Computed values

Si₄C₃Ge (P6₃mc, no. 186) was studied in DFT-LDA, where its volume equals 12 Å³/atom.
Within GGA-PBEsol, Re₂AuAgO₈ (I-4, no. 82) is found to have a volume of 14 Å³/atom.
L21 InAg₂Sc was studied in rVV10, where its volume equals 20 Å³/atom. As measured, it has a volume of 18.97 Å³/atom (diffraction).
ordered GeS₀.₅Te₀.₅ (Cm, no. 8) (under biaxial strain of -1% in the (100) plane) was studied in GGA-PBEsol, where its volume equals 23 Å³/atom.
fcc nickel (↑↓↑↓ spin stacking of (001) planes) was studied in WC (remark: doubtful), where its density of states within about 0.4 eV of the Fermi level equals 2.107 states/eV per atom.
CuFeOTe (P3m1) was studied in GGA-PBE (remark: not the ground state), where its magnetic moment equals 1.0 μB/atom.
Within revTPSS, Sn₂CaBaO₆ (P4/mmm, no. 123) (using the BaPbSn₂O₆ cell parameters) (remark: doubtful) is found to have a hole mass (harmonic mean over directions) of 1.703 m_e.
GeSi₆C (Pm, no. 6) (+2.4% strain applied along the [010] axis) was studied in GGA-PBEsol, where its longest distance from C to its first shell of neighbours equals 2.102 Å and its mean transverse strain equals -0.510 %.
10H-zinc sulphide (-3% strain applied along the [11-20] axis) was studied in Stillinger-Weber (force field), where its energy relative to the unstrained cell equals 4.837 meV/atom and its uniaxial stress, positive in tension equals -3.077 GPa.
BiLiI₄ (Imma, no. 74) (ε_biax = +1% in the (001) plane, all other strains zero) was studied in HSE06@PBE, where its calculated band gap equals 2.3 eV.
ordered In₀.₅Ga₁.₅O₃ (R3, no. 146) (under biaxial strain of -1.6% in the (0001) plane) was studied in PET-OMAD-S (machine-learned potential), where its energy relative to the unstrained cell equals 7.048 meV/atom and its mean in-plane stress, positive in tension equals -6.716 GPa.
Within PET-MAD-S 1.6 (machine-learned potential), Cu₂ThGe₂ (P4/nmm, no. 129) is found to have a shear modulus (Hill average) of 37.31 GPa, a Young's modulus (Hill average) of 100.8 GPa, an elastic constant C11 of 165.3 GPa, an elastic constant C12 of 80.51 GPa, an elastic constant C13 of 87.50 GPa and an elastic constant C33 of 170.5 GPa.
Within GW (G₀W₀@PBE), orthorhombic silicon diselenide (Ibam, no. 72) is found to have a calculated smallest direct gap of 3.112 eV.
Within GGA-PBE, Ni₄Mn₂SmGe₄ (I-42m, no. 121) is found to have a lattice constant a of 6.570 Å and a lattice constant c of 8.149 Å.
GaInO₃ (R32, no. 155) was studied in GGA-PBEsol, where its lattice constant a equals 5.279 Å, its lattice constant c equals 13.90 Å, its density equals 6.907 g/cm³ and its mean distance to the nearest neighbour equals 2.029 Å.
alpha-BeCl2 (Ibam) (-1% biaxial strain in the (100) plane) was studied in DFT-LDA, where its calculated smallest direct gap equals 6.463 eV.
Within MACE-MPA-0 (machine-learned potential), WRuIr2O8 (Cmmm) (-3% biaxial strain in the (100) plane) is found to have a volume of 11 Å³/atom.
Within DFT-LDA, TiSi (titanium monosilicide) (Cmmm, no. 65) (-2.4% strain applied along the [001] axis) (remark: without LO-TO splitting) is found to have a highest zone-center phonon of 391 cm-1.
Cd3SeTe2 (I-4m2) (-3.6% uniaxial strain along [100], other dimensions held) was studied in HSE06@PBE, where its calculated band gap equals 1.2 eV.
Within PET-OMat-S (machine-learned potential), ordered Hf₀.₅Zr₀.₅O₂ (P-4m2, no. 115) (under biaxial strain of +0.8% in the (001) plane) is found to have a volume of 12 Å³/atom.
Within revTPSS, SiGe (I-4m2) (on the lattice of SiSn) is found to have a calculated band gap of 0.0 eV. Measurements on Si0.5Ge0.5 (alloy, amorphous) find an optical gap of 1.43 eV (film, hydrogenated a-Si,Ge:H, about 50 at.% Ge, magnetron sputtered, Tauc plot).
VSiC₂ (P3m1, no. 156) (↑↓↑↓ spin stacking of (0001) planes) was studied in GGA-PBE, where its magnetic moment equals 0.0 μB/atom.
tausonite (STO) was studied in WC, where its calculated smallest direct gap equals 2.195 eV. When it is measured, the smallest direct gap is 3.75 eV (cubic perovskite).
NdS (neodymium monosulfide) (Fm-3m, no. 225) (+2.4% strain applied along the [001] axis) was studied in SCAN, where its density of states within about 0.2 eV of the Fermi level equals 1.217 states/eV per atom, its mean Fermi velocity equals 2.324 10⁵ m/s, its spin polarisation near the Fermi level equals 74.74 % and its largest spin moment on one atom equals 2.940 μB.
Ni₃Mn₃SbP₂ (P-6, no. 174) (under biaxial strain of +2.4% in the (0001) plane) was studied in GGA-PBE, where its lattice constant a equals 6.271 Å, its lattice constant c equals 3.414 Å, its density equals 7.493 g/cm³, its mean distance to the nearest neighbour equals 2.357 Å, its shortest distance from Sb to its first shell of neighbours equals 2.462 Å and its longest distance from Sb to its first shell of neighbours equals 2.764 Å.
α′-InAg₃ (under biaxial strain of +1.6% in the (111) plane) was studied in GGA-PBE, where its volume equals 19 Å³/atom. As measured, unstrained InAg3 (Pm-3m) has a volume of 17.79 Å³/atom (diffraction).
Within GGA-PBEsol, InScTe₂Se (P2/m, no. 10) is found to have a mean distance from the Te site to its 3 nearest neighbours of 2.944 Å.
Ge3Si5 (Cm) was studied in HSE06 hybrid DFT, where its calculated band gap equals 1.0 eV.
Within GGA-PBEsol, Cr₂BaSb₂S (P4/mmm, no. 123) is found to have a density of states within about 0.2 eV of the Fermi level of 0.451 states/eV per atom, a spin polarisation near the Fermi level of 42.79 % and a largest spin moment on one atom of 3.202 μB.
Within GGA-PBEsol, Mg2CdZnO4 (C2/m) is found to have a shear modulus (Hill average) of 78.84 GPa, a Young's modulus (Hill average) of 202.9 GPa, a highest zone-centre vibration of the computed cell of 592.0 cm⁻¹ and an energy relative to the P4/mmm order of -32.61 meV/atom.
Zn₅MgS₃Se₃ (Pm, no. 6) was studied in MACE-MPA-0 (machine-learned potential), where its lowest optical phonon at the zone centre (negative if imaginary) equals 51.79 cm⁻¹.
Within r2SCAN meta-GGA, Ni₂CoPd (F-43m, no. 216) (remark: doubtful: it includes the strain energy of another functional's geometry) is found to have a formation energy of 0.1 eV/atom.